r2SCAN+rVV10 run on GaGeTe [#166] finished: bulk modulus B_0 = 33 GPa
r2SCAN+U run on La3YCr4O16 [#1] finished: bulk modulus B_0 = 107 GPa
r2SCAN+rVV10 run on sulvanite-type Cu3VTe4 [P-43m] finished: bulk modulus B_0 = 37 GPa
r2SCAN meta-GGA run on Pa3Ir3Sb4 [#220] finished: bulk modulus B_0 = 149 GPa
r2SCAN meta-GGA run on CaSc3O2N2 [R-3m] finished: bulk modulus B_0 = 178 GPa
r2SCAN meta-GGA run on β-WB [#63] finished: bulk modulus B_0 = 361 GPa [experimental value: WB (I41/amd): bulk modulus = 381 GPa (powder, radial X-ray diffraction in a diamond anvil cell to 36 GPa)]
r2SCAN+U run on Ba4Cu2Sc2O9 [#69] finished: bulk modulus B_0 = 102 GPa
r2SCAN meta-GGA run on Li2BeGeS4 [#7] finished: bulk modulus B_0 = 50 GPa
DFT (PBEsol) run on ordered Zr0.5Ti0.5 [#51] finished: bulk modulus B_0 = 106 GPa [experimental value: Zr0.5Ti0.5 (alloy, P63/mmc): bulk modulus = 93.4 GPa (298 K, ultrasonic sound velocities)]
r2SCAN meta-GGA run on LuNiSi3 [#65] finished: bulk modulus B_0 = 133 GPa
r2SCAN meta-GGA run on Pt2GaSn [#194] finished: bulk modulus B_0 = 153 GPa
r2SCAN+rVV10 run on MgBeSe2 [#33] finished: bulk modulus B_0 = 64 GPa